| compound | space group | case | functional | remark | result | measured |
|---|---|---|---|---|---|---|
| Ag3Te | Pm-3m, cubic | - | DFT (PBEsol) | - | formation energy from the elements 0.02 eV atom⁻¹ | - |
| InBiO4 | Cmmm | N substituting for O (next to 2 Bi and 1 In), 1 in 16 | DFT (r2SCAN) | - | net spin magnetization integrated over the cell 1.02 μB; max. atomic spin moment ms 0.883 μB | - |
| MgSnZn2O4 (010) | Cm, monoclinic | 5.0 Å film | hybrid DFT (HSE06) | - | electron affinity 2.18 eV | - |
| Hg2V2O7 | C2/m | - | hybrid DFT (HSE06) | - | optical absorption threshold at 10 per micron 3.466 eV; optical reflectivity at a wavelength of 589 nm 15.29 %; real part of the complex refractive index at 589 nm 2.284; imaginary refractive index (589 nm) 0.000; real part of the complex refractive index at 193 nm 2.345; imaginary refractive index (193 nm) 1.339 | - |
| Heusler TiCo2Al (110) | - | 6.1 Å film | WC | doubtful: it includes the strain energy of another functional's geometry | surface energy σ 2.48 J/m2 | - |
| BiSeCl | Pnma, orthorhombic | - | DFT (r2SCAN) | - | formation energy from the elements -0.76 eV atom⁻¹ | - |
| Fe12B5Si | Immm, orthorhombic | neutral iron-site vacancy (V_Fe) (14-fold site), 36-atom cell | hybrid DFT (HSE06) | doubtful: the cells may differ in a second way, such as a distortion that only some of them made, so their differences needn't come from the stated change | density of states within about 0.4 eV of the Fermi energy 0.290 states/eV per atom; spin polarisation of the electronic states near the Fermi level -26.01 %; net spin magnetization integrated over the cell 60.22 μB; max. atomic spin moment ms 3.053 μB | - |
| K2Li3I5 | C2/m | Na substituting for Li (4-fold site), 1 in 9 | hybrid DFT (HSE06) | - | substitution energy 0.11 eV | - |
| Mg3BeC2 | Pn-3m, cubic | - | r2SCAN+D3(BJ) | - | formation energy from the elements 0.24 eV atom⁻¹ | - |
| Sr2Ag3ZnAl4 | C222 | - | AM05 | - | density of states within about 0.4 eV of the Fermi energy 0.463 states/eV per atom | - |
| TiV2 | - | film with its surfaces parallel to the (110) planes, about 9 Å thick, with Hf for the outermost Ti | MS-PBEl | - | density of states within about 0.2 eV of the Fermi energy 1.513 states/eV per atom | - |
| FrAgF5 | C2/m, monoclinic | neutral copper at an interstitial site (Cu_i), 28-atom cell | hybrid DFT (HSE06) | - | density of states within about 0.4 eV of the Fermi energy 0.127 states/eV per atom | - |
| HfPtPd2 (100) | I4/mmm, tetragonal | 5.9 Å film | DFT (PBEsol) | - | theoretical electronic band gap 0.00 eV | - |
| HfW3C4 (010) | C2/m, monoclinic | 6.2 Å film | HSEsol+SOC | - | theoretical electronic band gap 0.00 eV | - |
| SrNi2Sb2 | P4/nmm, tetragonal | - | hybrid DFT (HSE06) | - | theoretical electronic band gap 0.00 eV | - |
| Rh3Bi2S2 | I213, cubic | - | HSE12s | - | density of states within about 0.4 eV of the Fermi energy 0.423 states/eV per atom | - |
| Co11Pb3Si2 | P4/mmm, tetragonal | - | DFT (r2SCAN) | - | magnetic moment 0.95 μ_B/atom | - |
| InCrGaF6 | C2, monoclinic | - | hybrid DFT (HSE06) | - | theoretical largest spacing between adjacent energy levels near the Fermi level 3.585 eV; theoretical energy gap between occupied and unoccupied states 3.585 eV; max. atomic spin moment ms 3.362 μB | - |
| BiSeI | P21/m, monoclinic | nanosheet, 3 layers | TASK | - | theoretical electronic band gap 2.36 eV | bulk BiSeI (Pnma): band gap 1.29 eV (powder, diffuse reflectance) |
| Hf3ZrTiSe9Cl | - | sheet, middle pair | DFT (PBEsol) | - | density of states within about 0.4 eV of the Fermi energy 0.349 states/eV per atom; pair binding energy (negative = bound) 0.275 eV | - |
| SrScCuSeTe2 (110) | Cmcm, orthorhombic | 11.9 Å film | optB86b-vdW | - | electron affinity 4.04 eV | - |
| KLa2TaO6 | C2/m | Cl substituting for O (site 1 of 4), 1 in 24 | MS0 | - | net spin magnetization integrated over the cell 1 μB; max. atomic spin moment ms 0.091 μB | - |
| TaSn2Pt2Se10 | P-3m1, trigonal | neutral tantalum-on-platinum antisite defect (Ta_Pt), 45-atom cell, from the pure elements | rVV10 | - | E_f -0.17 eV | - |
| Zr4InN2 | Cmcm, orthorhombic | cadmium-on-indium substitution (Cd_In), 1 in 4 | TM | doubtful: it includes the strain energy of another functional's geometry | substitution energy 0.48 eV | - |
| Co7Al12 | P-1, triclinic | - | DFT (r2SCAN) | - | lattice parameter a 4.671 Å; unit cell dimension b 6.290 Å; lattice constant c 8.640 Å | - |
| BaPbRu2O6 | P3m1, trigonal | - | DFT (r2SCAN) | - | mean atomic volume 14.8 A^3/atom | - |
| Mg2Rh9Zn | P4/mmm, tetragonal | ruthenium-on-rhodium substitution (Ru_Rh) (site 1 of 4), 1 in 36 | HISS | - | density of states within about 0.4 eV of the Fermi energy 0.593 states/eV per atom | - |
| ErAuCu4 | F-43m | - | PBEsol+D3(BJ)+U+SOC | doubtful: the cells may be in different spin or electronic states, so their differences needn't come from the stated change | density of states within about 0.4 eV of the Fermi energy 0.504 states/eV per atom; max. atomic spin moment ms 2.878 μB; maximum absolute local orbital moment 4.794 μB | - |
| PbSnS2 | C2/m, monoclinic | - | HISS | - | theoretical minimum direct band gap 0.320 eV | - |
| Y2InN (001) | Cmcm, orthorhombic | 7.2 Å film | DFT (r2SCAN) | - | density of states within about 0.2 eV of the Fermi energy 0.602 states/eV per atom | - |
| TlCdFBr2 | P21/m, monoclinic | nanosheet, 1 layer | rev-vdW-DF2 | - | cleaving energy 0.19 J/m2 | - |
| BaAgGa3 | I4mm | (100) surface, 4.5 Å film | hybrid DFT (HSE06) | - | work function Φ 3.49 eV | - |